Simulation summary

tetragonal Li$_{2}$B$_{4}$O$_{7}$ (space group I4$_{1}$cd) was studied in PBE, where its volume per atom equals 9.6 Å^3/atom. Experimentally, it has a volume of 8.89 Å³/atom (diffraction).
Within r²SCAN, monoclinic K$_{2}$CuIn$_{3}$Se$_{6}$ (space group C2/c) is found to have a volume per atom of 29.5 Å^3/atom. Experiment gives it a volume of 28.88 Å³/atom (293 K, diffraction).
rock-salt LiBr (space group Fm$\bar{3}$m) was studied in r2SCAN0, where its volume per atom equals 20.4 Å^3/atom. When it is measured, the volume is 20.81 Å³/atom (diffraction).
full-Heusler Rh$_{2}$MnSn was studied in PET-OMat (a learned potential that was trained on PBE), at its own relaxed structure and not DFT's, where its volume per atom equals 15.6 Å^3/atom. Experiment gives it a volume of 15.27 Å³/atom (diffraction).
Within vdW-DF-cx, hexagonal Laves phase YOs$_{2}$ is found to have a volume per atom of 17.6 Å^3/atom.
tetragonal TlGaTe$_{2}$ (space group I4/mcm) was studied in B3LYP, where its volume per atom equals 35.3 Å^3/atom. Measurements on it find a volume of 30.48 Å³/atom (diffraction).
Within PBE, cubic SiP$_{2}$ is found to have a volume per atom of 15.8 Å^3/atom. Experimentally, it has a volume of 15.36 Å³/atom (diffraction).
Within vdW-DF2, karrooite (MgTi$_{2}$O$_{5}$) (space group Cmcm) is found to have a volume per atom of 12.1 Å^3/atom. In experiments on MgTi2O5 (Cmcm), the volume is 11.37 Å³/atom (diffraction).
green phase BaGd$_{2}$CuO$_{5}$ was studied in RPBE, where its volume per atom equals 15.0 Å^3/atom. Experimentally, it has a volume of 14.16 Å³/atom (diffraction).
tetragonal BiOBr was studied in r2SCANh, where its volume per atom equals 21.8 Å^3/atom. In the lab, BiOBr (P4/nmm) shows a volume of 20.64 Å³/atom (diffraction).
Within r²SCAN, type-I clathrate K$_{4}$Si$_{23}$ is found to have a volume per atom of 20.1 Å^3/atom. When it is measured, the volume is 20.24 Å³/atom (diffraction).
zinc-blende BeTe was studied in B3LYP, where its volume per atom equals 23.2 Å^3/atom.
orthorhombic CsOH (space group Cmc2$_{1}$) was studied in r2SCAN+rVV10, where its volume per atom equals 17.8 Å^3/atom.
tetragonal V$_{5}$Ge$_{3}$ (space group I4/mcm) was studied in B3LYP, where its volume per atom equals 14.7 Å^3/atom. In the lab, V5Ge3 (P63/mcm) shows a volume of 14.23 Å³/atom (diffraction).
Within BEEF-vdW, cubic Sc2O3 (space group Ia-3) is found to have a volume per atom of 12.2 Å^3/atom. In experiments on it, the volume is 11.89 Å³/atom (296 K, diffraction).
C14 Laves phase TaFe$_{2}$ was studied in r2SCAN0, where its volume per atom equals 14.3 Å^3/atom.
Within HSEsol, monoclinic V$_{6}$O$_{13}$ (space group C2/m) is found to have a volume per atom of 11.1 Å^3/atom. Experimentally, it has a volume of 11.49 Å³/atom (diffraction).
Within BEEF-vdW, zinc-blende ZnSe (space group F-43m) is found to have a volume per atom of 24.1 Å^3/atom. As measured, ZnSe (F-43m) has a volume of 22.55 Å³/atom (diffraction).
Si2ON2 (space group Cmc21) was studied in BLYP, where its volume per atom equals 12.4 Å^3/atom. In experiments on it, the volume is 11.81 Å³/atom (diffraction).
dhcp La (space group P63/mmc) was studied in PBEsol, where its volume per atom equals 33.9 Å^3/atom. Measurements on it find a volume of 37.42 Å³/atom (diffraction).
Within AM05, monoclinic GdCd$_{4}$O(BO$_{3}$)$_{3}$ (space group Cm) is found to have a volume per atom of 12.0 Å^3/atom. In experiments on it, the volume is 12.04 Å³/atom (293 K, diffraction).
Within BEEF-vdW, NaInO2 (space group R-3m) is found to have a volume per atom of 13.0 Å^3/atom.
Within B3LYP, corundum-type Mg$_{4}$Nb$_{2}$O$_{9}$ is found to have a volume per atom of 10.9 Å^3/atom. In the lab, it shows a volume of 10.79 Å³/atom (diffraction).
Within rev-vdW-DF2, δ-TaN is found to have a volume per atom of 10.7 Å^3/atom. Measurements on TaN (P6/mmm) find a volume of 11.28 Å³/atom (diffraction).